Simulation summary

Crystal	Space group	System	Theory	Remark	Top optical phonon [cm-1]	measured
K$_5$H$_4$F	C2/m	-	GGA-PBEsol	without LO-TO splitting	744	-
α-Pd$_3$Nb	-	-	rev-vdW-DF2	without LO-TO splitting	208	-
ZnCaP	C2/m	ε_[010] = +2%, uniaxial	r²SCAN	without LO-TO splitting	286	-
AgScGeO4	I-4	-	GGA-PBEsol	without LO-TO splitting	794	-
antiperovskite SnSr$_3$O	Pm$\bar{3}$m	ε = +1.6% along [001], all other strain components zero	PBEsol+D3	without LO-TO splitting	268	-
GeCu2O4	Fddd	+1% biaxial strain in the (110) plane	CHGNet 0.3.0 (machine-learned potential)	without LO-TO splitting	659	-
BeZn4SSe4	R3m	-	GGA-PBEsol	without LO-TO splitting	524	-
Zn$_2$Sc$_2$Ba	Cmmm	-	PET-OMat-S (machine-learned potential)	without LO-TO splitting	210	-
rock-salt MgSe	Fm$\bar{3}$m	+1.8% shear, axes [110] and [001]	PET-OMAD-S (machine-learned potential)	without LO-TO splitting	189	-
AgNi$_3$	Pm$\bar{3}$m	-	HSE	without LO-TO splitting	262	-
AgPF$_4$	P4/mmm	-	GGA-PBEsol	without LO-TO splitting	414	-
Sn2Ge2SSe3	Pm	-	r2SCAN+rVV10	without LO-TO splitting	258	-
α-rhombohedral B	-	(0001) in-plane biaxial strain of +1.2%	r²SCAN	without LO-TO splitting	1175	-
Sn$_8$RhRu$_3$	P422	(100) in-plane biaxial strain of +1%	MACE-MPA-0 (machine-learned potential)	without LO-TO splitting	167	-
ErPdSb	F-43m	-	HSE	without LO-TO splitting	150	-
B8 AlAs	-	ε_[0001] = -1%, uniaxial	GFN1-xTB (tight binding)	doubtful: it relaxed to a cell whose proportions differ from the given one's by over 8%; without LO-TO splitting	287	unstrained AlAs (zinc blende, F-43m): highest zone-centre phonon 363 cm⁻¹ (Raman)